DFT results

Ti6BSi2 [P-62m]
functional: hybrid DFT (HSE06)
calculated energy gap: 0.00 eV

cadmium mercury zinc oxide CdHg2Zn2O5 [R3m]
functional: r2SCAN+D3(BJ)
volume per atom: 14.5 Å³ per atom

indium gallium phosphide InGa6P7 [R3m], -2% biaxial strain parallel to (0001)
functional: DFT (r2SCAN)
calculated energy gap: 1.30 eV

intermetallic HfCuGaAl [Pmmm]
functional: HSE12s
average DOS within approximately ±0.2 eV of the Fermi level: 0.244 states/eV per atom
⟨v_F⟩: 8.382 10⁵ m/s

tungsten germanide W3Ge4 [I4/mmm]
functional: TM
volume per atom: 14.9 Å³ per atom

TeS2 [C2]
functional: rVV10
volume per atom: 26.9 Å³ per atom

yttrium zirconium telluride YZrTe [P4/nmm], in the unit cell of ScZrTe
functional: DFT (r2SCAN)
mean NN distance: 2.961 Å
mean bond length between the Y site and its 5 nearest neighbours: 3.023 Å

TaCu3 [Pm-3m]
functional: DFT (r2SCAN)
lowest q = 0 optical phonon frequency ν_opt (minus sign if imaginary): 112.7 1/cm

NbRh3Al2 [P4/mmm]
functional: MS-PBEl
volume per atom: 14.0 Å³ per atom

B5N3PAs [Imm2], 6 GPa
functional: GFN1-xTB (tight binding)
volume per atom: 8.2 Å³ per atom

intermetallic PtPd6Ag [Fm-3m]
functional: EAM (force field)
G_Hill: 51.75 GPa
VRH Young's modulus: 142.0 GPa
stiffness matrix element C11: 227.0 GPa
stiffness matrix element C12: 164.8 GPa
stiffness matrix element C44: 72.81 GPa
Voigt-Reuss-Hill Poisson ratio ν_VRH: 0.372

hexagonal-diamond Ge [P63/mmc], -1% uniaxial strain parallel to [1-100]
functional: vdW-DF3-opt2
remark: without LO-TO splitting
maximum zone-center phonon frequency (no LO-TO splitting): 288 1/cm
expt.: unstrained Ge (4-layer polytype, P63/mmc): highest zone-centre phonon 299 cm⁻¹ (powder, Raman)